Relaxed structures from a DFT study of Si on O's site in ZnO (P63mc)

They can include metastable forms and reference structures, such as a clean host or a free molecule. Learned potentials proposed many of the starting structures, and made any amorphous part.

A periodic cell (O35SiZn36, charge +6), relaxed in r2SCAN with forces of up to 0.45 eV/Å left:
72
Lattice="9.7064 0 0 4.8532 8.406 0 0 0 10.4233" pbc="T T T"
Zn 12.945 7.488 0.003
O 1.61 1.388 0.132
Zn 4.803 4.667 0.055
Zn 6.413 7.453 0.122
Si 2.352 2.584 1.006
O 11.24 3.789 1.76
O 6.452 1.883 1.943
O 8.04 4.645 1.909
O 4.751 4.676 2.025
O 9.665 7.443 1.963
O 12.938 7.47 1.975
O 6.434 7.489 2.061
O 3.174 1.898 2.229
Zn 4.895 0.903 2.582
Zn 6.414 3.753 2.58
Zn 8.062 6.474 2.598
Zn 7.822 0.816 2.689
Zn 9.559 3.926 2.72
Zn 4.818 6.532 2.669
Zn 11.294 6.779 2.674
Zn 1.91 0.579 3.103
Zn 3.407 3.88 3.06
O 6.435 3.743 4.532
O 8.069 6.535 4.546
O 11.33 6.489 4.544
O 4.872 0.894 4.554
O 8.107 0.908 4.556
O 9.664 3.748 4.59
O 4.829 6.515 4.614
O 1.626 0.93 4.924
O 3.212 3.726 4.913
Zn 6.484 1.902 5.16
Zn 9.609 1.92 5.237
Zn 8.005 4.687 5.237
Zn 9.691 7.419 5.192
Zn 3.371 1.823 5.311
Zn 4.95 4.71 5.34
Zn 11.228 4.704 5.298
Zn 6.456 7.277 5.322
Zn 12.942 7.436 5.26
O 6.49 1.917 7.109
O 9.681 7.37 7.142
O 7.976 4.716 7.177
O 12.925 7.446 7.202
Zn 1.486 0.885 7.257
O 9.625 1.923 7.275
O 4.83 4.678 7.296
O 11.261 4.668 7.27
O 6.425 7.426 7.275
O 3.221 1.808 7.387
Zn 3.198 3.777 7.477
Zn 5.106 0.761 7.667
Zn 9.576 3.836 7.736
Zn 8.005 0.886 7.756
Zn 11.319 6.549 7.823
Zn 6.44 3.722 7.862
Zn 4.8 6.535 7.917
Zn 8.063 6.537 7.869
Zn 3.271 1.596 9.322
O 4.942 0.838 9.671
O 9.591 3.832 9.738
O 8.025 0.909 9.76
O 6.372 3.741 9.821
O 8.011 6.647 9.836
O 11.339 6.568 9.813
Zn 9.536 1.958 9.9
O 4.843 6.538 9.883
O 3.127 3.433 10.244
Zn 11.161 4.78 10.233
Zn 6.426 1.888 10.394
Zn 7.952 4.744 10.36
Zn 9.689 7.456 10.414

A periodic cell (O35SiZn36, charge +5, atomic moments summing to 0.6 μB), relaxed in r2SCAN with forces of up to 0.32 eV/Å left:
72
Lattice="9.7064 0 0 4.8532 8.406 0 0 0 10.4233" pbc="T T T"
Zn 6.398 1.88 0.001
Zn 12.943 7.491 0.034
O 1.642 1.392 0.129
Zn 4.809 4.674 0.059
Zn 6.433 7.442 0.137
Si 2.374 2.595 1.011
O 11.266 3.817 1.762
O 8.059 4.627 1.94
O 6.471 1.861 1.968
O 4.749 4.679 2.034
O 9.679 7.46 1.963
O 12.974 7.543 1.997
O 6.463 7.468 2.072
O 3.167 1.903 2.247
Zn 4.899 0.914 2.604
Zn 8.119 1.009 2.605
Zn 9.492 3.573 2.646
Zn 6.416 3.742 2.583
Zn 8.104 6.463 2.615
Zn 4.823 6.543 2.668
Zn 11.334 6.886 2.698
Zn 1.656 0.688 3.006
Zn 3.358 3.92 3.053
O 6.427 3.739 4.542
O 4.868 0.886 4.574
O 8.085 0.894 4.551
O 9.653 3.728 4.559
O 4.826 6.514 4.618
O 8.084 6.515 4.561
O 11.339 6.501 4.557
O 1.604 0.917 4.896
O 3.201 3.735 4.918
Zn 6.488 1.884 5.138
Zn 3.335 1.809 5.234
Zn 9.581 1.91 5.238
Zn 8.024 4.664 5.223
Zn 9.692 7.414 5.196
Zn 4.953 4.713 5.337
Zn 11.181 4.702 5.26
Zn 6.471 7.293 5.274
Zn 12.945 7.456 5.264
O 6.497 1.915 7.102
Zn 1.484 0.874 7.234
O 7.989 4.695 7.177
O 11.234 4.667 7.247
O 6.431 7.411 7.248
O 9.683 7.369 7.151
O 12.925 7.448 7.217
O 3.218 1.812 7.347
O 9.625 1.906 7.25
O 4.83 4.676 7.298
Zn 3.182 3.787 7.399
Zn 5.098 0.771 7.65
Zn 8.017 0.897 7.778
Zn 9.577 3.79 7.769
Zn 11.319 6.537 7.831
Zn 6.442 3.716 7.864
Zn 4.806 6.536 7.916
Zn 8.064 6.521 7.859
Zn 3.264 1.634 9.285
O 4.924 0.846 9.656
O 8.007 0.912 9.769
O 6.375 3.738 9.828
O 9.59 3.808 9.763
O 8.021 6.632 9.829
O 11.34 6.565 9.822
O 4.847 6.548 9.885
Zn 9.485 1.956 10.152
O 3.148 3.44 10.242
Zn 11.144 4.786 10.292
Zn 7.954 4.74 10.4
Zn 9.686 7.469 10.421

A periodic cell (O35SiZn36, charge +4), relaxed in r2SCAN with forces of up to 0.35 eV/Å left:
72
Lattice="9.7064 0 0 4.8532 8.406 0 0 0 10.4233" pbc="T T T"
Zn 6.398 1.877 0.001
Zn 7.972 4.731 0.005
Zn 12.936 7.503 0.021
O 1.706 1.422 0.121
Zn 4.82 4.685 0.056
Zn 6.447 7.459 0.169
Zn 9.41 1.962 0.29
Si 2.435 2.634 1
O 11.34 3.89 1.746
O 6.473 1.846 1.974
O 8.102 4.619 1.968
O 4.789 4.68 2.04
O 9.68 7.467 1.953
O 12.965 7.538 1.989
O 6.462 7.514 2.104
O 3.179 1.942 2.262
Zn 8.229 1.059 2.535
Zn 4.881 0.921 2.602
Zn 9.508 3.388 2.578
Zn 6.453 3.729 2.596
Zn 4.828 6.55 2.65
Zn 8.101 6.473 2.62
Zn 11.332 6.914 2.718
Zn 1.282 0.861 2.841
Zn 3.361 3.949 3.05
O 8.054 0.88 4.503
O 9.656 3.714 4.501
O 4.85 0.88 4.581
O 6.435 3.729 4.561
O 4.801 6.504 4.608
O 8.084 6.485 4.571
O 11.331 6.498 4.576
O 1.544 0.899 4.79
O 3.193 3.729 4.924
Zn 3.256 1.773 5.134
Zn 6.48 1.864 5.137
Zn 9.54 1.909 5.215
Zn 8.056 4.636 5.231
Zn 6.465 7.32 5.191
Zn 9.675 7.408 5.199
Zn 4.961 4.71 5.328
Zn 11.148 4.686 5.255
Zn 12.938 7.473 5.27
O 6.532 1.898 7.111
Zn 1.487 0.853 7.224
O 9.641 1.896 7.186
O 8.039 4.653 7.198
O 6.441 7.39 7.196
O 9.683 7.367 7.156
O 12.932 7.468 7.233
O 3.219 1.798 7.31
Zn 3.184 3.777 7.345
O 11.219 4.647 7.256
O 4.84 4.669 7.296
Zn 5.1 0.78 7.622
Zn 8.061 6.495 7.84
Zn 11.325 6.529 7.815
Zn 8.075 0.925 7.861
Zn 6.457 3.705 7.862
Zn 9.598 3.713 7.883
Zn 4.82 6.536 7.908
Zn 3.257 1.656 9.253
O 4.923 0.858 9.632
O 8.061 0.954 9.822
O 6.387 3.743 9.829
O 8.014 6.62 9.82
O 11.329 6.571 9.81
O 9.588 3.72 9.852
O 4.861 6.566 9.883
O 3.188 3.465 10.209
Zn 11.098 4.802 10.314
Zn 9.672 7.487 10.41

A periodic cell (O69SiZn70, charge +4), relaxed in r2SCAN:
140
Lattice="9.7064 5.604 -5.2116 3.2355 11.208 5.2116 11.3242 -2.802 5.2116" pbc="T T T"
O 8.112 4.732 -3.236
O 11.29 4.722 -3.172
Zn 9.662 3.725 -2.556
Zn 6.515 3.779 -2.595
Zn 8.208 6.612 -2.647
Zn 10.962 6.509 -2.515
O 8.097 6.527 -0.674
O 9.742 9.278 -0.747
O 11.358 12.126 -0.661
O 6.457 3.725 -0.633
O 9.683 3.745 -0.602
O 12.921 3.747 -0.559
O 16.139 3.737 -0.631
O 11.287 6.541 -0.617
O 17.714 6.534 -0.613
O 14.519 6.562 -0.631
O 3.253 3.459 -0.404
O 12.944 9.383 -0.429
Zn 8.115 10.184 -0.091
O 1.71 1.436 0.021
Zn 6.469 1.867 -0.006
Zn 4.9 4.657 0.039
Zn 8.071 4.677 0.015
Zn 11.289 4.667 0.042
Zn 14.549 4.697 0.005
Zn 17.74 4.664 -0.014
Zn 6.477 7.422 -0.017
Zn 12.905 7.445 0.031
Zn 16.12 7.497 0.034
Zn 11.243 10.277 0.024
Zn 12.958 13.09 0.03
Zn 9.664 1.893 0.053
Zn 12.913 1.895 0.067
Zn 9.668 7.457 0.064
Zn 14.613 10.342 0.151
Si 2.477 2.676 0.833
O 1.667 3.916 1.599
O 8.124 10.181 1.883
O 9.834 13.147 1.912
O 4.808 -0.916 1.987
O 6.427 1.891 1.962
O 9.649 1.888 2.019
O 16.19 1.862 1.998
O 17.84 4.638 1.964
O 4.852 4.703 2.003
O 8.062 4.676 1.984
O 11.297 4.67 2.013
O 14.587 4.668 1.985
O 9.693 7.447 2.004
O 19.491 7.389 1.982
O 6.488 7.471 1.961
O 12.924 7.463 1.991
O 16.177 7.489 2.021
O 11.282 10.295 1.979
O 12.97 13.101 1.982
O 16.182 13.128 2.004
O 12.902 1.858 2.1
O 3.24 1.985 2.087
O 14.575 10.298 2.112
O 17.8 10.254 2.076
Zn 14.567 0.989 2.424
Zn 8.423 11.985 2.393
Zn 20.893 6.121 2.548
Zn 4.881 0.915 2.621
Zn 8.035 0.934 2.617
Zn 11.223 0.907 2.594
Zn 9.67 3.754 2.638
Zn 12.943 3.799 2.563
Zn 16.212 3.751 2.609
Zn 8.078 6.52 2.647
Zn 11.315 6.539 2.637
Zn 14.543 6.542 2.6
Zn 17.791 6.513 2.554
Zn 4.903 6.576 2.647
Zn 6.507 9.324 2.586
Zn 12.904 9.337 2.571
Zn 19.429 9.264 2.603
Zn 11.397 12.143 2.639
Zn 6.492 3.733 2.653
Zn 9.729 9.287 2.651
Zn 16.177 9.329 2.702
Zn 14.581 12.2 2.654
Zn 17.767 12.152 2.653
Zn 16.159 14.976 2.688
Zn 3.427 3.888 2.936
Zn 6.491 12.623 4.004
O 8.222 12.019 4.405
O 17.809 6.48 4.533
O 9.688 -1.871 4.585
O 11.188 0.868 4.583
O 9.673 3.746 4.626
O 16.156 3.68 4.587
O 6.443 3.76 4.625
O 12.929 3.806 4.584
O 8.054 6.537 4.62
O 14.531 6.525 4.579
O 4.862 6.562 4.615
O 11.305 6.566 4.606
O 9.697 9.312 4.603
O 12.886 9.327 4.554
O 19.462 9.296 4.606
O 3.244 9.38 4.582
O 6.436 9.423 4.57
O 11.322 12.138 4.598
O 14.543 12.204 4.627
O 21.025 12.154 4.557
O 17.774 12.149 4.672
O 16.174 9.335 4.77
Zn 12.617 2.041 5.027
Zn 16.19 7.348 5.127
Zn 14.432 10.331 5.089
Zn 17.878 10.273 5.093
Zn 9.583 1.887 5.216
Zn 11.264 4.73 5.198
Zn 14.589 4.676 5.204
Zn 6.477 7.517 5.238
Zn 9.675 7.459 5.235
Zn 12.932 7.485 5.212
Zn 8.112 10.237 5.247
Zn 11.296 10.272 5.229
Zn 21.068 10.302 5.161
Zn 19.428 13.102 5.206
Zn 22.625 13.073 5.218
Zn 8.06 4.682 5.286
Zn 4.835 10.159 5.337
Zn 11.036 -0.879 5.501
Zn 16.079 9.325 7.081
O 14.472 10.292 7.122
O 11.299 4.663 7.182
O 14.597 4.676 7.186
O 16.209 7.435 7.155
O 9.66 7.475 7.212
O 12.944 7.461 7.196
O 11.29 10.277 7.206
O 17.827 10.232 7.299
Zn 11.283 6.586 7.793
Zn 14.577 6.578 7.815
Zn 9.672 9.347 7.816
Zn 12.895 9.331 7.818
Zn 12.947 4.079 7.892

A periodic cell (O35SiZn36, charge +2), relaxed in r2SCAN with forces of up to 0.24 eV/Å left:
72
Lattice="9.7064 0 0 4.8532 8.406 0 0 0 10.4233" pbc="T T T"
Zn 6.341 1.838 0.021
Zn 4.843 4.683 0.001
Zn 7.982 4.658 0.031
Zn 12.937 7.52 0.022
Zn 9.346 2.007 0.356
O 1.599 1.76 0.724
Si 2.562 2.998 1.133
O 6.498 7.506 1.816
O 11.439 4.239 1.857
O 6.498 1.86 1.986
O 8.149 4.641 1.994
O 4.937 4.78 1.98
O 9.703 7.479 1.953
O 12.943 7.543 1.994
O 3.538 2.323 2.223
Zn 1.336 0.873 2.549
Zn 8.064 6.527 2.549
Zn 4.908 0.931 2.621
Zn 8.244 1.098 2.555
Zn 9.57 3.426 2.621
Zn 6.511 3.727 2.607
Zn 4.901 6.648 2.557
Zn 11.335 6.689 2.628
Zn 3.664 4.096 3.189
O 1.584 0.906 4.463
O 8.061 0.895 4.526
O 4.809 6.481 4.533
O 8.065 6.487 4.512
O 11.304 6.456 4.543
O 4.823 0.894 4.585
O 6.41 3.715 4.586
O 9.689 3.676 4.564
O 3.224 3.755 4.963
Zn 6.459 7.43 5.116
Zn 3.192 1.775 5.217
Zn 6.465 1.834 5.189
Zn 9.671 1.805 5.211
Zn 8.068 4.634 5.182
Zn 9.665 7.419 5.163
Zn 12.922 7.451 5.182
Zn 11.203 4.652 5.314
Zn 4.967 4.734 5.432
O 6.393 7.285 7.05
O 9.647 7.402 7.131
O 3.148 1.747 7.226
O 6.46 1.828 7.165
O 9.7 1.753 7.165
O 8.049 4.581 7.154
O 12.894 7.447 7.155
O 11.238 4.624 7.329
O 4.79 4.595 7.367
Zn 3.152 3.624 7.649
Zn 4.87 0.86 7.704
Zn 1.462 0.673 7.838
Zn 8.055 0.894 7.831
Zn 9.605 3.595 7.813
Zn 4.766 6.51 7.829
Zn 8.035 6.455 7.765
Zn 11.277 6.552 7.763
Zn 6.463 3.664 7.856
Zn 2.878 1.072 9.633
O 4.783 0.902 9.729
O 8.036 0.969 9.807
O 6.398 3.697 9.824
O 9.582 3.687 9.792
O 4.787 6.522 9.8
O 8.09 6.457 9.75
O 11.318 6.623 9.768
O 3.12 3.623 10.138
Zn 11.069 4.813 10.138
Zn 6.437 7.492 10.209
Zn 9.646 7.458 10.405

A periodic cell (O69SiZn70, charge +2), relaxed in r2SCAN:
140
Lattice="9.7064 5.604 -5.2116 3.2355 11.208 5.2116 11.3242 -2.802 5.2116" pbc="T T T"
O 11.284 4.682 -3.344
O 8.103 4.763 -3.216
Zn 10.915 6.467 -2.66
Zn 8.215 6.688 -2.659
Zn 9.683 3.723 -2.645
Zn 6.508 3.791 -2.591
O 11.297 6.567 -0.758
O 9.71 3.738 -0.665
O 8.106 6.543 -0.676
O 9.716 9.322 -0.681
O 11.32 12.098 -0.666
O 6.461 3.743 -0.62
O 12.919 3.743 -0.623
O 16.148 3.718 -0.626
O 14.531 6.561 -0.642
O 3.156 3.712 -0.289
O 12.968 9.427 -0.325
Zn 6.435 1.884 0.024
Zn 9.688 1.884 0.017
Zn 4.927 4.728 0.034
Zn 8.103 4.688 -0.032
Zn 11.303 4.702 -0.032
Zn 14.545 4.691 -0.027
Zn 17.743 4.659 -0.011
Zn 6.503 7.476 -0.032
Zn 9.696 7.47 0.03
Zn 12.903 7.466 -0.034
Zn 16.142 7.489 0.006
Zn 8.096 10.258 -0.019
Zn 12.934 13.029 0.022
Zn 12.929 1.898 0.063
Zn 11.238 10.285 0.086
Zn 14.686 10.35 0.211
O 1.641 1.784 0.739
Si 2.59 3.048 1.117
O 1.733 4.286 1.847
O 8.153 4.696 1.945
O 11.329 4.713 1.938
O 6.564 7.526 1.938
O 12.928 7.482 1.946
O 4.826 -0.875 2.004
O 6.532 1.912 1.99
O 9.727 1.869 1.993
O 16.152 1.855 2.039
O 14.578 4.688 1.951
O 17.801 4.654 1.966
O 5.032 4.861 1.993
O 9.726 7.49 1.977
O 16.179 7.492 1.977
O 19.454 7.462 1.975
O 8.127 10.287 1.953
O 11.306 10.295 2.038
O 17.822 10.285 2.012
O 9.765 13.133 1.973
O 12.949 13.061 1.987
O 16.18 13.101 2.025
O 12.932 1.87 2.107
O 14.601 10.307 2.133
O 3.619 2.409 2.175
Zn 14.551 0.89 2.512
Zn 12.947 3.81 2.54
Zn 8.197 12.142 2.546
Zn 11.287 0.847 2.575
Zn 8.113 0.924 2.604
Zn 4.933 0.975 2.604
Zn 9.745 3.744 2.584
Zn 6.582 3.769 2.621
Zn 16.181 3.754 2.597
Zn 20.846 6.218 2.611
Zn 8.122 6.54 2.619
Zn 17.785 6.532 2.559
Zn 11.333 6.567 2.624
Zn 14.544 6.563 2.573
Zn 4.954 6.727 2.632
Zn 12.941 9.343 2.609
Zn 19.417 9.319 2.647
Zn 6.511 9.377 2.594
Zn 16.136 14.991 2.602
Zn 9.705 9.333 2.656
Zn 16.229 9.332 2.667
Zn 17.778 12.148 2.68
Zn 11.337 12.155 2.662
Zn 14.57 12.193 2.703
Zn 3.724 4.162 3.137
O 12.926 3.859 4.548
O 14.538 6.545 4.548
O 17.824 6.529 4.531
Zn 6.17 12.208 4.466
O 9.719 -1.851 4.612
O 8.045 0.93 4.59
O 11.215 0.924 4.576
O 16.177 3.745 4.573
O 6.469 3.763 4.602
O 9.707 3.759 4.569
O 4.863 6.536 4.602
O 8.096 6.527 4.592
O 11.307 6.582 4.594
O 3.194 9.289 4.574
O 6.514 9.276 4.578
O 9.717 9.34 4.621
O 12.94 9.346 4.59
O 16.207 9.321 4.634
O 19.43 9.347 4.62
O 8.079 12.122 4.571
O 11.301 12.16 4.624
O 21.026 12.157 4.598
O 17.773 12.135 4.674
O 14.563 12.152 4.674
Zn 12.699 2.054 4.931
Zn 4.832 10.225 5.056
Zn 9.61 1.921 5.209
Zn 8.104 4.684 5.249
Zn 11.274 4.747 5.214
Zn 14.59 4.705 5.197
Zn 16.191 7.424 5.154
Zn 12.945 7.487 5.216
Zn 8.109 10.238 5.248
Zn 14.568 10.249 5.196
Zn 11.337 10.282 5.225
Zn 21.054 10.293 5.213
Zn 19.408 13.074 5.245
Zn 22.645 13.081 5.235
Zn 6.496 7.449 5.263
Zn 9.684 7.484 5.251
Zn 17.804 10.251 5.27
Zn 10.999 -0.768 5.558
O 16.146 7.316 7.105
O 11.335 4.629 7.189
O 14.549 4.594 7.177
O 12.916 7.449 7.198
O 9.681 7.468 7.226
O 14.575 10.198 7.193
O 11.325 10.263 7.214
O 17.788 10.228 7.281
Zn 12.936 3.758 7.822
Zn 11.294 6.531 7.829
Zn 14.511 6.485 7.804
Zn 16.073 9.139 7.83
Zn 9.686 9.348 7.816
Zn 12.931 9.314 7.837

A periodic cell (O69SiZn70, charge +6), relaxed in r2SCAN:
140
Lattice="9.7064 5.604 -5.2116 3.2355 11.208 5.2116 11.3242 -2.802 5.2116" pbc="T T T"
O 8.113 4.661 -3.277
O 11.335 4.637 -3.194
Zn 6.491 3.694 -2.624
Zn 9.682 3.725 -2.561
Zn 7.754 6.339 -2.494
Zn 11.741 6.2 -2.282
Zn 3.274 1.53 -1.198
O 6.451 3.734 -0.66
O 9.756 9.306 -0.651
O 11.363 12.109 -0.658
O 16.141 3.75 -0.648
O 9.686 3.78 -0.615
O 12.911 3.782 -0.604
O 8.092 6.532 -0.641
O 14.51 6.574 -0.627
O 16.129 9.362 -0.582
O 14.562 12.138 -0.573
O 11.343 6.546 -0.508
O 12.946 9.365 -0.404
O 3.177 3.458 -0.308
Zn 17.762 4.677 -0.062
O 1.651 1.391 0.036
Zn 6.465 1.879 -0.013
Zn 9.639 1.924 0.004
Zn 12.928 1.928 -0.012
Zn 4.887 4.646 0.033
Zn 8.061 4.653 0.044
Zn 14.552 4.697 -0.006
Zn 6.453 7.437 0.041
Zn 9.683 7.447 0.04
Zn 16.136 7.501 0.04
Zn 8.077 10.188 -0.026
Zn 12.962 13.084 0.036
Zn 11.282 4.625 0.119
Zn 11.296 10.296 0.107
Zn 12.958 7.475 0.166
Zn 14.613 10.331 0.202
Si 2.389 2.618 0.884
O 1.539 3.796 1.641
O 6.458 1.923 1.95
O 17.796 4.667 1.918
O 19.422 7.436 1.93
O 8.11 10.159 1.922
O 9.817 13.094 1.894
O 4.804 -0.916 1.991
O 9.623 1.934 1.966
O 12.956 1.917 2.023
O 16.237 1.882 1.958
O 4.844 4.682 1.99
O 8.062 4.696 1.992
O 14.573 4.689 1.963
O 9.698 7.438 1.981
O 6.482 7.457 1.991
O 16.168 7.498 2.026
O 11.293 10.278 2.045
O 16.176 13.043 2.015
O 12.974 13.098 1.991
O 3.258 1.933 2.084
O 11.297 4.659 2.058
O 12.924 7.474 2.094
O 17.757 10.252 2.079
Zn 14.592 0.997 2.216
O 14.552 10.278 2.158
Zn 11.257 1.067 2.43
Zn 8.425 11.947 2.447
Zn 8.06 0.946 2.592
Zn 12.959 3.827 2.603
Zn 16.152 3.756 2.589
Zn 14.555 6.538 2.621
Zn 17.774 6.521 2.554
Zn 6.497 9.304 2.63
Zn 19.382 9.316 2.58
Zn 11.397 12.144 2.634
Zn 5.027 0.88 2.654
Zn 6.508 3.754 2.665
Zn 9.651 3.773 2.666
Zn 4.909 6.548 2.679
Zn 8.093 6.538 2.663
Zn 11.296 6.533 2.655
Zn 20.974 6.746 2.71
Zn 9.72 9.263 2.654
Zn 12.899 9.34 2.684
Zn 16.155 9.324 2.73
Zn 17.786 12.131 2.66
Zn 14.552 12.169 2.685
Zn 16.219 14.858 2.651
Zn 3.537 3.813 2.99
Zn 11.217 -0.914 4.433
O 11.228 0.991 4.449
O 8.196 12.037 4.441
O 9.64 -1.917 4.5
O 17.821 6.465 4.522
O 21.038 12.12 4.54
O 8.011 0.939 4.571
O 16.181 3.667 4.564
O 9.656 3.752 4.638
O 12.967 3.798 4.61
O 8.057 6.535 4.629
O 11.296 6.539 4.622
O 14.553 6.504 4.588
O 9.685 9.299 4.607
O 19.457 9.265 4.578
O 3.256 9.369 4.575
O 6.444 9.395 4.599
O 11.31 12.153 4.585
O 12.904 9.326 4.67
O 17.796 12.143 4.691
O 14.539 12.193 4.679
O 16.167 9.34 4.826
Zn 12.74 2.003 4.971
Zn 16.202 7.327 5.127
Zn 17.9 10.258 5.078
Zn 21.058 10.271 5.147
Zn 9.603 1.876 5.16
Zn 11.276 4.688 5.194
Zn 14.626 4.662 5.224
Zn 9.678 7.446 5.247
Zn 12.933 7.427 5.186
Zn 6.472 7.491 5.244
Zn 8.107 10.236 5.244
Zn 11.261 10.29 5.194
Zn 14.447 10.336 5.168
Zn 19.472 13.114 5.153
Zn 22.636 13.056 5.174
Zn 8.04 4.684 5.283
Zn 4.839 10.157 5.316
Zn 16.119 9.301 7.049
O 11.31 4.611 7.181
O 14.629 4.657 7.193
O 12.949 7.396 7.172
O 16.222 7.417 7.154
O 9.672 7.457 7.226
O 11.254 10.3 7.173
O 17.841 10.242 7.298
O 14.518 10.285 7.374
Zn 12.784 9.251 7.681
Zn 11.29 6.535 7.779
Zn 14.599 6.56 7.808
Zn 9.672 9.329 7.803
Zn 12.979 4.1 7.899

A periodic cell (O69SiZn70, charge +5, atomic moments summing to 0.6 μB), relaxed in r2SCAN with forces of up to 0.13 eV/Å left:
140
Lattice="9.7064 5.604 -5.2116 3.2355 11.208 5.2116 11.3242 -2.802 5.2116" pbc="T T T"
O 8.128 4.729 -3.257
O 11.327 4.656 -3.184
Zn 9.666 3.727 -2.558
Zn 6.523 3.762 -2.607
Zn 8.078 6.553 -2.599
Zn 11.425 6.349 -2.377
Zn 3.251 1.436 -1.199
O 8.091 6.532 -0.656
O 9.741 9.279 -0.714
O 11.358 12.108 -0.654
O 6.457 3.73 -0.645
O 16.126 3.731 -0.639
O 9.69 3.772 -0.609
O 12.921 3.755 -0.568
O 14.523 6.562 -0.621
O 16.141 9.368 -0.586
O 11.334 6.542 -0.518
O 3.213 3.455 -0.362
O 12.948 9.372 -0.411
Zn 8.105 10.185 -0.071
Zn 6.463 1.874 -0.012
Zn 9.652 1.916 0.014
Zn 12.934 1.898 0.045
Zn 4.903 4.654 0.035
Zn 8.069 4.672 0.024
Zn 14.548 4.691 0.017
Zn 17.717 4.679 -0.048
Zn 6.467 7.436 0.005
Zn 16.132 7.504 0.035
Zn 12.954 13.075 0.034
O 1.673 1.417 0.051
Zn 11.295 4.633 0.102
Zn 9.672 7.45 0.056
Zn 12.954 7.466 0.123
Zn 11.253 10.269 0.052
Zn 14.613 10.34 0.177
Si 2.444 2.654 0.861
O 1.604 3.851 1.634
O 17.828 4.659 1.929
O 19.455 7.401 1.949
O 8.119 10.184 1.896
O 9.829 13.14 1.906
O 4.808 -0.919 1.989
O 6.436 1.911 1.955
O 9.635 1.92 1.982
O 16.214 1.872 1.997
O 4.836 4.689 1.997
O 8.058 4.69 1.984
O 14.593 4.677 1.991
O 9.693 7.446 1.998
O 6.477 7.469 1.972
O 16.17 7.499 2.02
O 11.29 10.287 2.003
O 12.971 13.102 1.986
O 16.189 13.082 2.006
O 3.244 1.944 2.091
O 12.936 1.894 2.075
O 11.304 4.666 2.052
O 12.93 7.471 2.061
O 17.789 10.245 2.078
O 14.567 10.291 2.134
Zn 14.584 0.991 2.386
Zn 8.423 11.985 2.412
Zn 11.242 0.995 2.498
Zn 4.958 0.891 2.644
Zn 8.048 0.945 2.592
Zn 12.96 3.817 2.602
Zn 16.209 3.758 2.606
Zn 20.876 6.266 2.588
Zn 8.078 6.535 2.648
Zn 14.554 6.54 2.622
Zn 17.774 6.522 2.554
Zn 6.506 9.321 2.596
Zn 9.727 9.28 2.647
Zn 12.906 9.345 2.63
Zn 19.414 9.268 2.601
Zn 11.393 12.143 2.632
Zn 6.499 3.749 2.659
Zn 9.657 3.769 2.65
Zn 11.304 6.541 2.654
Zn 4.899 6.564 2.664
Zn 16.17 9.332 2.721
Zn 17.784 12.132 2.66
Zn 14.573 12.189 2.663
Zn 16.208 14.904 2.687
Zn 3.461 3.864 2.968
O 8.206 12.026 4.423
O 9.624 -1.915 4.525
O 11.215 0.967 4.504
O 17.808 6.482 4.53
O 8.014 0.94 4.573
O 16.168 3.675 4.581
O 9.667 3.764 4.628
O 12.95 3.814 4.611
O 8.056 6.537 4.618
O 14.547 6.521 4.595
O 4.86 6.55 4.626
O 11.307 6.567 4.619
O 9.689 9.306 4.6
O 12.892 9.337 4.61
O 19.455 9.284 4.6
O 3.241 9.366 4.578
O 6.445 9.407 4.575
O 21.021 12.133 4.552
O 11.314 12.15 4.587
O 14.546 12.21 4.646
O 17.789 12.14 4.679
O 16.169 9.344 4.8
Zn 11.109 -0.885 4.918
Zn 12.688 2.041 5.041
Zn 16.196 7.355 5.141
Zn 14.437 10.345 5.13
Zn 17.886 10.266 5.107
Zn 9.583 1.905 5.189
Zn 11.27 4.727 5.201
Zn 14.615 4.677 5.22
Zn 6.479 7.503 5.239
Zn 9.674 7.454 5.238
Zn 12.942 7.473 5.205
Zn 8.11 10.233 5.247
Zn 11.271 10.287 5.204
Zn 21.061 10.283 5.154
Zn 22.621 13.045 5.201
Zn 19.443 13.099 5.205
Zn 8.051 4.689 5.29
Zn 4.835 10.111 5.33
Zn 16.079 9.323 7.078
O 11.299 4.635 7.184
O 14.602 4.664 7.197
O 12.942 7.432 7.187
O 16.21 7.437 7.169
O 9.668 7.46 7.215
O 11.259 10.292 7.184
O 14.477 10.306 7.209
O 17.825 10.236 7.314
Zn 12.839 9.303 7.724
Zn 11.286 6.554 7.787
Zn 14.581 6.569 7.808
Zn 9.67 9.326 7.809
Zn 12.951 4.074 7.9

A periodic cell (O35SiZn36, charge +4), relaxed in r2SCAN with forces of up to 0.18 eV/Å left:
72
Lattice="9.7064 0 0 4.8532 8.406 0 0 0 10.4233" pbc="T T T"
Zn 6.421 1.918 0.015
Zn 8.046 4.7 0.02
Zn 12.98 7.343 0.04
Zn 11.447 4.71 0.052
O 3.314 1.879 1.907
O 4.844 4.671 1.937
O 6.475 7.39 1.899
O 9.732 7.447 1.897
O 6.53 1.868 2.001
O 8.076 4.633 2.003
O 11.323 4.644 2.03
O 12.974 7.518 2.018
Zn 8.261 1.033 2.095
Zn 9.697 3.7 2.307
Zn 1.883 0.772 2.37
Zn 4.923 0.883 2.535
Zn 8.14 6.521 2.533
Zn 3.266 3.726 2.583
Zn 6.423 3.737 2.573
Zn 4.854 6.51 2.593
Zn 11.34 6.56 2.601
Si 9.678 1.813 4.063
O 1.387 1.026 4.383
O 4.777 0.896 4.517
O 3.209 3.711 4.545
O 8.068 6.63 4.514
O 9.684 3.376 4.634
O 6.461 3.716 4.564
O 11.337 6.515 4.576
O 4.842 6.554 4.559
O 8.375 1.122 4.821
Zn 6.304 1.859 5.109
Zn 7.913 4.85 5.119
Zn 3.2 1.883 5.172
Zn 11.326 4.637 5.183
Zn 4.804 4.681 5.17
Zn 6.422 7.496 5.179
Zn 9.73 7.452 5.197
Zn 12.947 7.46 5.212
Zn 8.545 2.566 6.349
O 3.252 1.831 7.116
O 6.641 1.863 7.104
O 8.172 4.501 7.075
O 4.868 4.652 7.128
O 11.341 4.652 7.138
O 6.508 7.449 7.122
O 9.737 7.447 7.15
O 12.964 7.467 7.171
Zn 4.882 0.912 7.743
Zn 1.685 0.877 7.797
O 9.669 1.894 7.759
Zn 3.259 3.712 7.763
Zn 6.411 3.744 7.837
Zn 4.879 6.51 7.763
Zn 8.124 6.516 7.753
Zn 11.352 6.517 7.779
Zn 7.994 0.715 8.112
Zn 9.862 3.949 8.099
O 4.925 0.927 9.701
O 3.256 3.735 9.732
O 4.872 6.521 9.729
O 8.14 6.492 9.705
O 1.725 0.874 9.827
O 6.49 3.74 9.769
O 11.365 6.522 9.752
Zn 9.805 1.851 9.961
O 9.746 3.773 10.037
O 8.115 0.912 10.09
Zn 3.331 1.883 10.331
Zn 6.51 7.384 10.329
Zn 9.741 7.464 10.34
Zn 4.861 4.671 10.391
